{"compound": "orthorhombic ZnGeN2", "space_group": "Pna21", "system": "(100) surface, 13.6 Å film", "method": "PBE", "ionization potential [eV]": 5.22}
{"compound": "rock-salt BaS(110) surface", "system": "13.7 Å film", "method": "revPBE", "calculated band gap [eV]": 2.05, "measured": "bulk BaS (rock salt, Fm-3m): band gap = 3.78 eV (indirect)"}
{"compound": "Ga2NP(11-20) surface", "space_group": "P3m1, trigonal", "system": "7.0 Å film", "method": "PBEsol", "calculated direct gap Eg,dir [eV]": 1.088}
{"compound": "Cu4Zr2ScHfSi8", "space_group": "I4mm, tetragonal", "method": "PBEsol", "density of states N(E) averaged over approximately EF ± 0.4 eV [states/eV per atom]": 0.406, "ΔE_mix vs. P4mm HfZrCu2Si4 and P4mm ScZrCu2Si4 [meV atom⁻¹]": -0.302}
{"compound": "MnMgS2", "space_group": "Pm, monoclinic", "method": "PBE", "unit-cell parameter a [Å]": 6.169, "length of lattice vector b [Å]": 3.531, "unit-cell edge length c [Å]": 6.852}
{"compound": "HfCaSrGeO6", "space_group": "F-43m, cubic", "method": "PBE", "remark": "doubtful: the cell and its end members may not have kept one structure", "ΔE_mix vs. Fm-3m Sr2HfGeO6 and Fm-3m Ca2HfGeO6 [meV atom⁻¹]": 2.428}
{"compound": "anti-Ruddlesden–Popper Ca4As2O", "space_group": "I4/mmm", "system": "Sn substituting for As, 10% Sn", "method": "PBE0", "remark": "doubtful", "calculated widest band gap in the vicinity of the Fermi level [eV]": 1.094}
{"compound": "CsCl-type TlI(110) surface", "space_group": "Pm-3m, cubic", "system": "11.9 Å film", "method": "PET-MAD-S 1.6 (machine-learned potential)", "specific surface energy [J/m2]": 0.14}
{"compound": "Sn2Si3C4Ge", "space_group": "Cm, monoclinic", "system": "neutral Ge antisite on the Sn site (Ge_Sn) (next to 3 C and 1 Ge), 30-atom cell, from the pure elements", "method": "PBEsol", "remark": "doubtful: it includes the strain energy of another functional's geometry", "E_form [eV]": -0.31}
{"compound": "NbCrSe4", "space_group": "Pmn2_1, orthorhombic", "system": "free-standing 2D crystal, 2 layers", "method": "WC", "magnetic moment per atom [μB/atom]": 0.41}
{"compound": "Ga2CuAgO4(11-20) surface", "space_group": "P-6m2, hexagonal", "system": "4.5 Å film", "method": "SCAN", "CBM depth below vacuum [eV]": 4.17}
{"compound": "2H-WS2", "space_group": "P63/mmc", "method": "r²SCAN+rVV10", "volume [Å3/atom]": 18.1, "measured": "volume = 17.68 Å³/atom (diffraction)"}